* Ti2SiO6 [C222]: HSE06 theoretical energy gap 5.26 eV
* WSSe, 2D slab, +2% in-plane uniaxial strain perpendicular to the shortest lattice vector: PBE0@PBE theoretical energy gap 2.80 eV
* SnGeSiS6 [No. 9], under 2 GPa: PBE0@PBE theoretical energy gap 3.39 eV
* WMoS2Se2 [R3m]: r2SCAN theoretical energy gap 0.72 eV; vs expt.: WMoS2Se2 (alloy, P63/mmc): optical gap 1.74 eV (nanostructure, UV-Vis absorbance)
* YBa2Cu3O7 [No. 47], (001)-plane biaxial strain: +1%, cell clamped out of plane: PBEsol theoretical energy gap 0.00 eV
* ordered W0.5Mo0.5O3, 2D slab, both in-plane lattice constants changed by -2%: r2SCAN theoretical energy gap 1.28 eV
* TiSSe [P-3m1]: HSEsol theoretical energy gap 0.00 eV
* ordered Sb2Se1.5Te1.5 [No. 6], -1% axial strain in the [100] direction: LDA theoretical energy gap 0.19 eV; vs expt.: unstrained Sb2Se1.5Te1.5 (alloy): optical gap 0.09 eV (optical properties)
* cubic ZnZrF6: HSE06 theoretical energy gap 8.80 eV
* ordered Hf0.5Zr0.5O2 [No. 115], (001)-plane biaxial strain: -2.25%: r2SCAN theoretical energy gap 4.87 eV
* C40 CrSi2, +1.2% axial strain in the [0001] direction: LDA theoretical energy gap 0.33 eV; vs expt.: unstrained CrSi2 (P6222): band gap 0.3 eV (approximate value)
* Pb2SbI [P4/mmm]: AM05+SOC theoretical energy gap 0.00 eV
* Li2TiO3 [No. 12], ordered C2/m structure with 50% unlike-atom pairs: PBE theoretical energy gap 3.04 eV
* hexagonal Li3Sb: PBEsol theoretical energy gap 0.42 eV; vs expt.: band gap 1.0 eV (hexagonal, n-type)
* Sb4GaN5 [No. 160]: PBEsol theoretical energy gap 0.30 eV
* PbHgS2 [No. 156], cell parameters taken from PbCdS2: HSE06@PBE theoretical energy gap 1.31 eV